Calculated properties

Within SevenNet-0 (machine-learned potential), orthorhombic Li2In2TaNb3N8 in #21 is found to have a highest phonon frequency at q = 0 for the cell used in the calculation of 497.8 cm-1 and a mixing enthalpy with respect to I-4m2 LiInTa2N4 and I-4m2 LiInNb2N4 of -4.910 meV/atom.
Within GGA-PBEsol, iron replacing aluminum in rhombohedral In3AlP4 in #160 (1 in 4) is found to have a substitution energy E_sub of 2.34 eV.
Within GGA-PBE, the (110) surface of tetragonal ScInN2 in #123 (11.4 Å film) (remark: doubtful: the gap is so narrow that the bands may be crossed or inverted) is found to have a calculated minimum direct energy gap of 0.629 eV.
Within LDA, cubic LaN in #225 is found to have a mean atomic volume of 17.7 Å^3/atom. Measurements on it find a volume of 18.30 Å³/atom (diffraction).